Calculated properties

SnHfSe₄ in #10, As_Se (next to 2 Hf and 1 Sn), 1 out of 16
functional: rev-vdW-DF2
density of states within about 0.4 eV of the Fermi energy: 0.201 states/eV per atom

(101̄0)-oriented Pb₂SnSeTe₂ surface in #164, 15.4 Å thick film
functional: hybrid DFT (HSE06)
EA: 3.82 eV

Zr3Cl2F4, sheet
functional: GLLB-SC
calculated bandgap: 2.16 eV

(0 0 1)-oriented NaKTe surface in #62, 9.2 Å thick film
functional: HSE06@PBE
calculated lowest direct bandgap: 2.506 eV

TiSi, film, in (010) orientation,, about 8 Å thick, with tungsten in place of the outermost titanium
functional: DFT (r2SCAN)
work function φ: 4.23 eV

(1 0 1)-oriented VSb₂ surface in #140, 8.4 Å thick film
functional: DFT (r2SCAN)
density of states within about 0.2 eV of the Fermi energy: 0.737 states/eV per atom

Ni₄LuP₂ in #136
functional: DFT (r2SCAN)
remark: doubtful: it includes the strain energy of another functional's geometry
heat of formation: -0.86 eV atom⁻¹

HgZnSSe in P3m1, (11-20) surface, 4.1 Å film
functional: HSE06@PBE
calculated lowest direct bandgap: 3.028 eV

(0 1 0)-oriented WNb₂CN₂ surface in #38, 8.9 Å thick film
functional: DFT (PBE)
average nearest-neighbour interatomic distance: 2.161 Å
film thickness measured between the outermost atomic centers: 7.210 Å
shortest nearest-neighbor distance: 2.098 Å

(0 0 1)-oriented CdO surface in #225, 7.1 Å thick film
functional: DFT (PBEsol)
average nearest-neighbour interatomic distance: 2.342 Å
film thickness measured between the outermost atomic centers: 4.705 Å
shortest nearest-neighbor distance: 2.333 Å

Mo₂W, film, in (010) orientation,, around 9 Å thick, {110} surface in the parent cubic setting, substitutional Ru on the outermost Mo sites
functional: DFT (LDA)
work function φ: 5.09 eV

Al5PAs4 in R3m, (11-20) surface, 4.0 Å film
functional: DFT (PBE)
E_surf: 0.58 J/m²

LaAu2 in P6/mmm, (10-11) surface, 5.4 Å film
functional: DFT (PBEsol)
E_surf: 0.86 J/m²

(1 0 0)-oriented PbGeSSe surface in #31, 10.2 Å thick film
functional: DFT (PBEsol)
EA: 3.97 eV

AuAgK₄As₂ in #12
functional: DFT (PBEsol)
orientationally averaged effective hole mass (harmonic average): 1.593 m₀
G_VRH: 11.74 GPa
polycrystalline Young's modulus (Hill): 30.18 GPa
Γ-point frequency of the computational cell's topmost phonon branch: 223.7 cm^-1
mixing energy relative to K₂AgAs and K₂AuAs in the Cmcm structure: -3.020 meV atom⁻¹
Voigt-Reuss-Hill Poisson ratio ν_VRH: 0.285

ZnNiLa₂Sb₄ in #115, Sb_Ni⁰, supercell size: 32 atoms
functional: DFT (PBE)
density of states within about 0.4 eV of the Fermi energy: 0.403 states/eV per atom

CaCd2P2 in P-3m1
functional: DFT (PBEsol)
lattice constant a: 4.245 Å
cell parameter along the c axis: 6.929 Å
measured: a = 4.277, c = 7.031 Å (CaAl2Si2 type, X-ray diffraction)

ordered Hf₀.₅Zr₀.₅VH₄ in #166
functional: DFT (LDA)
density of states within about 0.4 eV of the Fermi energy: 0.521 states/eV per atom

(1 1 0)-oriented α-CsCl surface in #221, 5.6 Å thick film
functional: DFT (LDA)
EA: 1.21 eV

PbF₄ in #139
functional: DFT (LDA)
remark: doubtful
orientationally averaged effective hole mass (harmonic average): 3.433 m₀

ordered MgGe₀.₅Si₀.₅N₂ in #7, Ge_Mg⁰ (site 2 of 2), supercell size: 32 atoms
functional: hybrid DFT (HSE06)
remark: doubtful
calculated largest energy gap near the Fermi level: 2.645 eV

fergusonite NbYO₄ in #15, Zr_Nb, 1 out of 4
functional: PET-OMat-S (machine-learned potential)
energy of substitution: 0.16 eV

InSc₅N₆ in #12
functional: PET-MAD-S 1.6 (machine-learned potential)
heat of formation: -1.84 eV atom⁻¹

Pb₆S₅Se in #164
functional: DFT (PBEsol)
volume per atom: 26.1 Å³ per atom

(0 1 0)-oriented ordered Ga₀.₂Al₀.₈Sb surface in #44, 10.9 Å thick film
functional: DFT (PBEsol)
EA: 4.34 eV

(1 1 0)-oriented zincblende ZnS surface, 7.6 Å thick film
functional: DFT (PBEsol)
EA: 3.58 eV
measured: electron affinity 3.8 eV ((110) face, photoemission ionisation energy minus band gap)

(0 1 0)-oriented SnGeSi₄ surface in #44, H-passivated thin film, t = 18.0 Å
functional: WC
remark: doubtful: it includes the strain energy of another functional's geometry
surface energy referenced to the bulk and molecular H₂: 0.202 J/m²

NbSiC2 in Pm
functional: DFT (r2SCAN)
lattice constant a: 5.932 Å
lattice parameter b: 3.208 Å
cell parameter along the c axis: 12.63 Å
lattice parameter β (conventional cell): 91.82 °

VNbTi₂O₈ in #1
functional: DFT (r2SCAN)
remark: doubtful: it includes the strain energy of another functional's geometry
heat of formation: -3.05 eV atom⁻¹

Pt₂Co₅Fe₃ in #123
functional: MACE-MPA-0 (machine-learned potential)
G_VRH: 86.21 GPa
polycrystalline Young's modulus (Hill): 226.5 GPa
elastic stiffness c11: 291.5 GPa
elastic stiffness c12: 130.1 GPa
elastic stiffness c13: 183.4 GPa
elastic stiffness c33: 246.3 GPa

Cu3Al2 in C2/m, (001) surface, 10.3 Å film
functional: DFT (r2SCAN)
calculated bandgap: 0.00 eV
measured: bulk Cu3Al2 (δ): band gap 0 eV (metallic, no gap)

NiS₂O₈ in #146
functional: HSEsol
calculated largest energy gap near the Fermi level: 1.376 eV
calculated energy of the lowest unoccupied state relative to the highest occupied state: 1.376 eV